First-principles data

hexagonal BaMgPH in P63mc; PET-OMat-S+D3(BJ) (machine-learned potential); ΔEf: -0.80 eV per atom
rhombohedral KIO3 in R3c; LDA; cell volume per atom: 15.7 Å³ per atom; vs lab value: KIO3 (P1): volume = 17.76 Å³/atom (diffraction)
α-GeTe, shear strain of +2.25% between the [0001] and [1-100] directions; HSE06; wavenumber of the lowest-lying optical phonon at the Brillouin zone centre (negative if imaginary): 103.5 cm⁻¹
orthorhombic LiAgSe in Cmme; rSCAN; cell volume per atom: 21.6 Å³ per atom
orthorhombic Sr2IrPtCN in F222; HISS (remark: doubtful: the cell and its end members may not have kept one structure); Sr2IrPtN2–Sr2IrPtC2 mixing energy (Pmmm endmembers as reference): -68.34 meV/atom
rhombohedral InGa3P2Sb2 in R3m, using the InGa3As2Sb2 cell parameters; PET-OMat-S (machine-learned potential) (remark: without LO-TO splitting); maximum zone-center phonon frequency (no LO-TO splitting): 317 cm⁻¹
tetragonal ScTiCuGa in P4mm; MACE-MPA-0 (machine-learned potential) (remark: doubtful: it relaxed to a cell whose proportions differ from the given one's by over 8%); bulk modulus: 90 GPa
orthorhombic InSbS3 in Pmn21, using the BiSbS3 cell parameters; DSH (remark: doubtful: a control may not isolate what it is meant to, or may not be quite as described); theoretical minimum direct band gap: 1.439 eV
cubic HgGa7 in Fm-3m; PET-OMat-S (machine-learned potential); stiffness matrix element C11: 42.20 GPa; stiffness matrix element C12: 33.56 GPa; stiffness matrix element C44: -3.92 GPa
cubic ScHfRuFe in F-43m; HSE06; theoretical band gap Eg: 0.00 eV
monoclinic CdSnPAs in Cc; PBEsol; Debye temperature derived from elastic moduli: 250.1 K
trigonal NiCu3In2 in P-3m1, +2.4% (10-10) biaxial strain; BLYP (remark: doubtful); strain energy: 3.968 meV/atom
tetragonal Rh4Zn3Al in I4/mmm; optPBE-vdW; ΔEf: -0.57 eV per atom
Al2S2Se in Immm; HSE06 (remark: without LO-TO splitting); maximum zone-center phonon frequency (no LO-TO splitting): 400 cm⁻¹
rhombohedral Cu3SbTeS3 in R3m; HSE06; ΔEf: -0.24 eV per atom
tetragonal ZrTiCu2Si4 in P4mm; BLYP; ΔEf: -0.28 eV per atom
tetragonal TiNb2Mo3 in P4/mmm; PBEsol; cell volume per atom: 16.0 Å³ per atom
tetragonal GaGe2Sb in I-42d, at a pressure of 6 GPa; HSE06; theoretical minimum direct band gap: 0.806 eV
rhombohedral Ca4N2ClI in R-3m; GAM; ε(0): 16.9
MnAlTe in F-43m; HSE06 (remark: not the ground state); cell volume per atom: 25.1 Å³ per atom
MnReAl10 in Imm2; HSE06; GH: 76.79 GPa; polycrystalline Young's modulus (Hill): 193.8 GPa; Γ-point frequency of the computational cell's topmost phonon branch: 456.1 cm⁻¹; MnAl5–ReAl5 mixing energy (P-62m endmembers as reference): 3.982 meV/atom; νH: 0.262; vL (polycrystal): 6.963 km s⁻¹
monoclinic MoTeS4 in P2/m, +3% (100) biaxial strain; LDA; N(E) within ~0.2 eV of EF: 0.772 states/eV per atom; spin polarisation near the Fermi level: 6.79 %; largest atomic spin magnetic moment: 0.689 μ_B
zinc-blende CdTe in F-43m; SCAN; hole conductivity effective mass (directional harmonic mean): 0.181 mₑ; vs lab value: hole mass = 0.66 m_e (zincblende, 77 K)
hexagonal Be5Ti in P6/mmm; HSE06; cell volume per atom: 9.3 Å³ per atom